{"compound": "Sr3PbS", "space_group": "Pm-3m", "method": "PBEsol", "computed band gap [eV]": 0.00}
{"compound": "NaCl-type CaTe", "method": "vdW-DF-cx", "computed band gap [eV]": 1.71, "experimental value": "optical gap = 4.1 eV"}
{"compound": "Cu3NbSe2Te2", "space_group": "Cmm2", "method": "r2SCAN", "computed band gap [eV]": 1.16}
{"compound": "Mn3Ti2Y", "space_group": "#123", "method": "LDA", "remark": "doubtful", "computed band gap [eV]": 0.00}
{"compound": "H2SeTeTl2", "space_group": "#2", "method": "HSE06+D3", "computed band gap [eV]": 1.00}
{"compound": "Al2Ca3Te6", "space_group": "#146", "method": "vdW-DF3-opt2", "computed band gap [eV]": 0.95}
{"compound": "Mg2Si", "space_group": "Fm-3m", "system": "-2% biaxial strain in the (111) plane", "method": "HSE06", "computed band gap [eV]": 0.45, "experimental value": "unstrained Mg2Si (antifluorite, Fm-3m): band gap = 0.77 eV (0 K, indirect)"}
{"compound": "GaNiV", "space_group": "#107", "method": "HSE03", "computed band gap [eV]": 0.00}